With vdW-DF, we obtain for ScIr2Ga2 in I4/mmm (remark: without LO-TO splitting) a maximum zone-center phonon frequency (no LO-TO splitting) of 292 cm-1. With HSE06, we obtain for TiMo4AlC2 in P-6m2 (remark: without LO-TO splitting) a maximum zone-center phonon frequency (no LO-TO splitting) of 682 cm-1. With r²SCAN, we obtain for ordered CaHgSi₀.₅Ge₀.₅ in P6̄m2 (remark: without LO-TO splitting) a maximum zone-center phonon frequency (no LO-TO splitting) of 264 cm-1. With PBEsol, we obtain for AuF₃ in P6₃22 (remark: without LO-TO splitting) a maximum zone-center phonon frequency (no LO-TO splitting) of 491 cm-1. With PBEsol, we obtain for Li₂ScTlS₂Se₂ in P1 (remark: without LO-TO splitting) a maximum zone-center phonon frequency (no LO-TO splitting) of 364 cm-1. Calculations on scheelite-type CaMoO₄ (+2% (001) biaxial strain) with r²SCAN (remark: without LO-TO splitting) yield a maximum zone-center phonon frequency (no LO-TO splitting) of 888 cm-1. In the lab, unstrained CaMoO4 (I41/a) shows a highest zone-centre phonon of 879 cm⁻¹ (spontaneous Raman). With PET-OMat-S (machine-learned potential), we obtain for LaNiCu₂ in R3m (remark: without LO-TO splitting) a maximum zone-center phonon frequency (no LO-TO splitting) of 234 cm-1. With r²SCAN, we obtain for ordered CGe₀.₅Si₃.₅ in Imm2 (remark: without LO-TO splitting) a maximum zone-center phonon frequency (no LO-TO splitting) of 638 cm-1. With HSE06+D3, we obtain for HI in Cmc21 (at 1 GPa) (remark: without LO-TO splitting) a maximum zone-center phonon frequency (no LO-TO splitting) of 2112 cm-1. Calculations on CaCo₂SiGa in I4mm (fixed CaCo₂SiSb cell) with MACE-MPA-0 (machine-learned potential) (remark: without LO-TO splitting) yield a maximum zone-center phonon frequency (no LO-TO splitting) of 310 cm-1. Calculations on NbAuAl in P6̄m2 with GAM (remark: without LO-TO splitting) yield a maximum zone-center phonon frequency (no LO-TO splitting) of 345 cm-1. Calculations on Zr₃NiO in Cmcm with PBEsol (remark: without LO-TO splitting) yield a maximum zone-center phonon frequency (no LO-TO splitting) of 432 cm-1.